Computed values

We ran r2SCAN+rVV10 on a sheet of delta-GaSe (P63mc) (1 layer) and found that its ionisation energy is 6.08 eV. Experimentally, GaSe (P-6m2) has an ionisation energy of 5.4 eV (ultraviolet photoemission in ultrahigh vacuum). When rhombohedral Bi2BaLi4(11-20) (R-3m, #166) (12.1 Å thin film) is calculated with r²SCAN, the ionisation energy is 3.83 eV. We ran GGA-PBEsol on hexagonal Zn3SeTe2(10-10) (P6_3mc, #186) (7.2 Å thin film) and found that its ionisation energy is 5.20 eV. We ran HSE06+D3 on a sheet of hexagonal YFBr2 (P6_3/mmc, #194) (3-layer-thick film) and found that its ionisation energy is 8.33 eV.